DFT results

r2SCANh predicts that orthorhombic chromium orthovanadate has a r2SCANh band gap of 3.26 eV and a r²SCANh direct–fundamental gap difference of 0.24 eV. When it is measured, the optical gap is 2.62 eV (from a Tauc plot for direct transitions, at room temperature, by optical absorption, on a pressed polycrystalline pellet).